Computed values

## Cr₃KS₈V₂ [C2/m]
DFT (r2SCAN) results
V/N: 19 Å³ per atom

## O3-type NaO₂Ru
r²SCAN+rVV10 results
V/N: 11 Å³ per atom
measured: volume 10.84 Å³/atom (diffraction)

## Cl₄HgLi₂ [I4̄]
hybrid DFT (HSE06) results
calculated E_gap: 4.3 eV

## Ba₂LuNbO₆ [I4/m]
a fit to the RPA's screening (on r²SCAN's bands) results
range-separation parameter μ: 1.43 Å⁻¹

## Zr2MoP2O12 [P212121]
a learned potential, on a structure that the potential relaxed and DFT didn't results
volume of the MLFF-optimized structure without DFT optimization: 16.46 Å³ per atom
MLIP formation energy (MLIP-relaxed structure, no DFT relaxation): -2.869 eV/atom
machine-learned force field energy above the hull of competing phases (MLFF-optimised geometry, not optimised by DFT): 27 meV atom⁻¹

## CrKO₆Sn₂ [Pm]
r²SCAN+U results
calculated density: 4.45 g/cc
E_hull (compound itself excluded from the hull): 92 meV atom⁻¹

## Al₂Li₃ [R3̄m]
DFT-PBE results
bulk modulus B_0: 39 GPa

## Be₂OsTa [Fm3̄m]
DFT-PBE results
net spin moment: 0.0 μB per atom

## In₂MgP₄Si [Pc]
DFT (r2SCAN) results
net spin moment: 0.0 μB per atom

## Lu3SeSF5 [R3m]
G0W0@r²SCAN, before the exciton results
one-shot GW bandgap before subtracting the exciton binding energy: 4.32 eV

## CuZn2AlS4 [I-4]
DFT-PBE results
V/N: 19 Å³ per atom

## Ba₃O₉W₂ [P3̄m1]
DFT (r2SCAN) results
ΔE_f: -2.9 eV/atom